Simulation summary

At the GGA-PBEsol level, ordered Hf0.5Ti0.5N [P4/mmm, no. 123] shows an electronic density of states near the Fermi level (within about 0.2 eV) of 0.392 states/eV per atom, a Fermi-surface average of v_F of 7.679 10⁵ m/s, a Voigt–Reuss–Hill shear modulus of 184.2 GPa, a Young's modulus E in the Hill approximation of 456.1 GPa, a stiffness matrix element C11 of 531.1 GPa and a stiffness matrix element C12 of 227.6 GPa.
At the GGA-PBEsol level, GeCuPF [P4/mmm, no. 123] shows an electronic density of states near the Fermi level (within about 0.2 eV) of 0.157 states/eV per atom and a Fermi-surface average of v_F of 11.26 10⁵ m/s.
According to DFT-LDA, a 2D slab of NiO (ε_biax = +2% in plane) has an electronic density of states near the Fermi level (within about 0.2 eV) of 0.954 states/eV per atom, a spin polarisation of the electronic states near the Fermi level of -49.85 % and a largest local spin magnetic moment μ_spin of 0.860 μB.
At the r2SCAN meta-GGA level, Sr2ZrRuO6 [I4/m] (+3.6% biaxial strain in the (001) plane) shows an electronic density of states near the Fermi level (within about 0.2 eV) of 0.235 states/eV per atom, a spin polarisation of the electronic states near the Fermi level of -100 %, a largest local spin magnetic moment μ_spin of 1.474 μB, an energy relative to the unstrained structure of 29.89 meV per atom and a direction-averaged in-plane stress σ_ip (positive for tension) of 9.690 GPa.
According to GGA-PBEsol, ordered HgS0.5Te0.5 [R3m, no. 160] has an electronic density of states near the Fermi level (within about 0.2 eV) of 0.080 states/eV per atom.
At the GGA-PBE level, Zn2PbSn [Pm, no. 6] ((001) plane strained biaxially by -2%) shows an electronic density of states near the Fermi level (within about 0.2 eV) of 0.410 states/eV per atom, a Fermi-surface average of v_F of 11.03 10⁵ m/s, an energy relative to the unstrained structure of 4.716 meV per atom and a direction-averaged in-plane stress σ_ip (positive for tension) of -1.546 GPa.
According to PW91, NbN [P63mc, no. 186] has an electronic density of states near the Fermi level (within about 0.2 eV) of 0.300 states/eV per atom and a Fermi-surface average of v_F of 3.170 10⁵ m/s.
According to revPBE, RuGeO4 [Cmmm, no. 65] has an electronic density of states near the Fermi level (within about 0.2 eV) of 0.534 states/eV per atom.
According to r2SCAN meta-GGA, TaZn3 [Pm-3m, no. 221] has an electronic density of states near the Fermi level (within about 0.2 eV) of 0.299 states/eV per atom and a Fermi-surface average of v_F of 6.157 10⁵ m/s.
At the PW91 level, Si5C3Ge2 [R3m, no. 160] (applied [0001]–[1-100] shear of +3.38%) shows an electronic density of states near the Fermi level (within about 0.2 eV) of 0.224 states/eV per atom.
According to GGA-PBE, AuBe5-type HfNi5 (at a pressure of 10 GPa) has an electronic density of states near the Fermi level (within about 0.2 eV) of 1.077 states/eV per atom, a spin polarisation of the electronic states near the Fermi level of -9.78 % and a largest local spin magnetic moment μ_spin of 0.127 μB.
At the PBE+D3 level, CsCl-type LuHg [Pm-3m] shows an electronic density of states near the Fermi level (within about 0.2 eV) of 0.699 states/eV per atom and a Fermi-surface average of v_F of 5.151 10⁵ m/s.
According to GGA-PBEsol, Na3SbAs2Cl2 [Fmm2, no. 42] (at a pressure of 4.5 GPa) (remark: doubtful) has an electronic density of states near the Fermi level (within about 0.2 eV) of 0.338 states/eV per atom.
At the DFT-LDA level, NaCdO2 [R-3m, no. 166] shows an electronic density of states near the Fermi level (within about 0.2 eV) of 1.385 states/eV per atom and a Fermi-surface average of v_F of 1.172 10⁵ m/s.
According to DFT-LDA, Ga3Al [I4/mmm] (at 8 GPa) has an electronic density of states near the Fermi level (within about 0.2 eV) of 0.377 states/eV per atom and a Fermi-surface average of v_F of 15.08 10⁵ m/s.
According to revPBE, Fe3CoB4 [Imm2] (+1% uniaxial strain along [100]) has an electronic density of states near the Fermi level (within about 0.2 eV) of 0.513 states/eV per atom, a spin polarisation of the electronic states near the Fermi level of -58.18 % and a largest local spin magnetic moment μ_spin of 1.742 μB.
At the GGA-PBE level, SnSi2 [I4/mmm, no. 139] ((110) plane strained biaxially by -2.25%) shows an electronic density of states near the Fermi level (within about 0.2 eV) of 0.452 states/eV per atom and a Fermi-surface average of v_F of 12.91 10⁵ m/s.
At the GGA-PBE level, HfCoNiSi2 [I-4m2, no. 119] shows an electronic density of states near the Fermi level (within about 0.2 eV) of 0.670 states/eV per atom, a spin polarisation of the electronic states near the Fermi level of 6.59 % and a largest local spin magnetic moment μ_spin of 0.318 μB.
At the DFT-LDA level, Ge2Ga2Te5 [P-3m1] (-1.6% biaxial strain in the (0001) plane) (remark: doubtful) shows an electronic density of states near the Fermi level (within about 0.2 eV) of 0.423 states/eV per atom.
At the GGA-PBE level, CuZnS2 [Pmc21, no. 26] (ε_[100] = -1.5%, uniaxial) shows an electronic density of states near the Fermi level (within about 0.2 eV) of 0.646 states/eV per atom, an energy relative to the unstrained structure of 0.831 meV per atom and a uniaxial stress σ (positive in tension) of -0.963 GPa.
At the GGA-PBE level, Ag3Cu3Sn2 [Pmm2, no. 25] ((001) plane strained biaxially by -0.5%) shows an electronic density of states near the Fermi level (within about 0.2 eV) of 0.269 states/eV per atom.
At the r2SCAN meta-GGA level, cubic TiC shows an electronic density of states near the Fermi level (within about 0.2 eV) of 0.125 states/eV per atom, a Voigt–Reuss–Hill shear modulus of 194.1 GPa, a Young's modulus E in the Hill approximation of 466.9 GPa, a stiffness matrix element C12 of 127.5 GPa, a stiffness matrix element C44 of 189.2 GPa and a polycrystalline transverse sound velocity of 6.301 km s⁻¹. Measurements on TiC (Fm-3m) find a shear modulus of 186 GPa (face centered cubic), a Young's modulus of 450 GPa, a C12 of 113 GPa (NaCl structure), a C44 of 178 GPa (halite, single crystal) and a transverse speed of sound of 6.1 km/s (ceramic, 96% dense, pulse-echo ultrasonic).
At the PW91 level, Fe2CoAl [P4/mmm, no. 123] shows an electronic density of states near the Fermi level (within about 0.2 eV) of 0.921 states/eV per atom, a Fermi-surface average of v_F of 2.478 10⁵ m/s, a spin polarisation of the electronic states near the Fermi level of -59.71 % and a largest local spin magnetic moment μ_spin of 1.972 μB.
According to DFT-LDA, TiSnS4 [P2/m, no. 10] (fixed ZrSnS4 cell) has an electronic density of states near the Fermi level (within about 0.2 eV) of 0.203 states/eV per atom.